{"formula": "Co2CuIn", "sg": "No. 156", "case": "on the lattice of Co2CuAl", "xc": "RPBE", "remark": "doubtful", "spin polarisation in the vicinity of the Fermi level [%]": -53.46}
{"formula": "HfNb2TiO8", "sg": "No. 35", "case": "+4.5% biaxial strain in the (010) plane", "xc": "DFT-LDA", "spin polarisation in the vicinity of the Fermi level [%]": 44.87, "maximum site-projected spin moment [μ_B]": 0.643}
{"formula": "LaNdCuO4", "sg": "No. 107", "xc": "DFT-LDA", "spin polarisation in the vicinity of the Fermi level [%]": 95.02, "maximum site-projected spin moment [μ_B]": 2.743}
{"formula": "manganese monogermanide (MnGe)", "sg": "No. 198", "case": "-1.5% biaxial strain in the (001) plane", "xc": "DFT (PBEsol)", "spin polarisation in the vicinity of the Fermi level [%]": 8.65, "maximum site-projected spin moment [μ_B]": 1.877, "energy relative to the unstrained structure [meV/atom]": 6.518, "mean in-plane normal stress in the tension-positive convention [GPa]": -4.938, "expt.": "MnGe (P213): ordered moment = 1.81 μB (for Mn, in a model of a helix of constant moment, at 1.8 K, by neutron diffraction, on a powder)"}
{"formula": "WTi3O8", "sg": "No. 12", "xc": "AM05", "remark": "doubtful: the result may owe much to the strain of another method's geometry", "spin polarisation in the vicinity of the Fermi level [%]": 3.43, "maximum site-projected spin moment [μ_B]": 0.090}
{"formula": "MgCuW2O8", "sg": "No. 3", "xc": "DFT (PBEsol)", "spin polarisation in the vicinity of the Fermi level [%]": -80.29}
{"formula": "Sn2HfRuO6", "sg": "Fm-3m", "xc": "DFT (PBEsol)", "spin polarisation in the vicinity of the Fermi level [%]": -66.87}
{"formula": "cubic perovskite barium ruthenate", "sg": "No. 221", "case": "-1% uniaxial strain along [111]", "xc": "revPBE", "spin polarisation in the vicinity of the Fermi level [%]": 0.09}
{"formula": "Co4FePt3", "sg": "No. 139", "xc": "r2SCAN+rVV10", "remark": "doubtful", "spin polarisation in the vicinity of the Fermi level [%]": -70.51}
{"formula": "NaLiFe2Sb2", "sg": "P4mm", "xc": "DFT (PBEsol)", "remark": "doubtful", "spin polarisation in the vicinity of the Fermi level [%]": 31.54}
{"formula": "MnFeCo6", "sg": "No. 123", "case": "+1.2% biaxial strain in the (100) plane", "xc": "DFT (PBEsol)", "remark": "doubtful", "spin polarisation in the vicinity of the Fermi level [%]": -4.96}
{"formula": "KCuCrN2", "sg": "No. 115", "case": "on the lattice of KCuWN2", "xc": "LAK", "spin polarisation in the vicinity of the Fermi level [%]": 100, "maximum site-projected spin moment [μ_B]": 2.845}
{"formula": "AuCoSe2", "sg": "No. 38", "xc": "DFT (PBEsol)", "spin polarisation in the vicinity of the Fermi level [%]": -31.87}
{"formula": "CuNdO2", "sg": "I41/amd", "xc": "DFT (PBE)", "spin polarisation in the vicinity of the Fermi level [%]": 88.63, "maximum site-projected spin moment [μ_B]": 2.808}
{"formula": "Heusler TiCo2Sn", "case": "at 4.5 GPa", "xc": "DFT-LDA", "remark": "doubtful: the average over energy may be far from the value at the Fermi level itself, and can even change the other way", "spin polarisation in the vicinity of the Fermi level [%]": -6.54}
{"formula": "YCoS3", "sg": "No. 221", "xc": "DFT (PBEsol)", "remark": "doubtful", "spin polarisation in the vicinity of the Fermi level [%]": -29.38, "maximum site-projected spin moment [μ_B]": 0.263}
{"formula": "Sr2ScReO6", "sg": "No. 225", "case": "+2.25% biaxial strain in the (001) plane", "xc": "DFT (PBEsol)", "remark": "doubtful", "spin polarisation in the vicinity of the Fermi level [%]": 26.32, "maximum site-projected spin moment [μ_B]": 0.529}
{"formula": "Ba2CuMoSe6", "sg": "No. 87", "xc": "AM05", "spin polarisation in the vicinity of the Fermi level [%]": 81.36, "maximum site-projected spin moment [μ_B]": 1.034}
{"formula": "SrBeTiPb2", "sg": "P4/nmm", "case": "on the lattice of CaBeTiPb2", "xc": "DFT (PBE)", "spin polarisation in the vicinity of the Fermi level [%]": -22.78, "maximum site-projected spin moment [μ_B]": 1.046}
{"formula": "Sr2RuBiO6", "sg": "No. 123", "case": "on the lattice of Sr2RuNbO6", "xc": "DFT (PBEsol)", "remark": "doubtful", "spin polarisation in the vicinity of the Fermi level [%]": -20.83}
{"formula": "MnFePd6", "sg": "No. 225", "case": "+1.5% biaxial strain in the (001) plane", "xc": "DFT (PBE)", "remark": "doubtful", "spin polarisation in the vicinity of the Fermi level [%]": -26.92}
{"formula": "Mn2S2Se", "case": "2D form", "xc": "DFT (PBEsol)", "remark": "doubtful: the average over energy may be far from the value at the Fermi level itself, and can even change the other way", "spin polarisation in the vicinity of the Fermi level [%]": 84.67}
{"formula": "CoSb2Te4", "case": "sheet, -1.5% biaxial strain in its plane", "xc": "DFT (PBE)", "spin polarisation in the vicinity of the Fermi level [%]": 57.58, "maximum site-projected spin moment [μ_B]": 0.884, "energy relative to the unstrained structure [meV/atom]": 3.596, "mean in-plane 2D stress (positive = tensile) [N/m]": -1.841}
{"formula": "Sr2MnFeO6", "sg": "P4/mmm", "case": "+1.6% biaxial strain in the (100) plane, other dimensions held", "xc": "DFT (PBEsol)", "remark": "doubtful", "spin polarisation in the vicinity of the Fermi level [%]": 33.62}
{"formula": "cobalt diselenide (CoSe2)", "sg": "No. 205", "case": "on the lattice of CoTe2", "xc": "DFT (PBEsol)", "spin polarisation in the vicinity of the Fermi level [%]": 11.20, "maximum site-projected spin moment [μ_B]": 1.079}
{"formula": "HfRu2NbO8", "sg": "No. 10", "xc": "DFT (PBEsol)", "remark": "doubtful", "spin polarisation in the vicinity of the Fermi level [%]": -10.99, "maximum site-projected spin moment [μ_B]": 0.221}
{"formula": "HgMnTe2", "sg": "No. 164", "xc": "DFT (PBEsol)", "remark": "doubtful", "spin polarisation in the vicinity of the Fermi level [%]": -19.49}
{"formula": "CeB2C2", "sg": "No. 127", "xc": "DFT (PBE)", "spin polarisation in the vicinity of the Fermi level [%]": 58.82, "maximum site-projected spin moment [μ_B]": 0.588, "expt.": "ordered moment = 1.5 μB (for Ce, 4.7 K, neutron powder diffraction)"}
{"formula": "PdNi2", "sg": "P-3m1", "case": "-1% uniaxial strain along [0001]", "xc": "DFT (PBEsol)", "remark": "doubtful", "spin polarisation in the vicinity of the Fermi level [%]": -76.44}
{"formula": "CsGaRe2O6", "sg": "No. 123", "case": "+3.38% shear strain between [100] and [001]", "xc": "DFT (PBEsol)", "remark": "doubtful: the run may have ended in a false, metastable or unconverged electronic or spin state", "spin polarisation in the vicinity of the Fermi level [%]": -8.32, "maximum site-projected spin moment [μ_B]": 0.030}
{"formula": "CeCuSn", "sg": "No. 186", "case": "on the lattice of CeAgSn", "xc": "DFT (PBEsol)", "spin polarisation in the vicinity of the Fermi level [%]": 89.92, "maximum site-projected spin moment [μ_B]": 0.826}
{"formula": "cobalt dioxide (CoO2)", "case": "2D form, +0.8% uniaxial strain in its plane, at right angles to a shortest lattice vector", "xc": "DFT-LDA", "remark": "doubtful: the smearing may have much effect on the result", "spin polarisation in the vicinity of the Fermi level [%]": -59.64, "maximum site-projected spin moment [μ_B]": 0.694}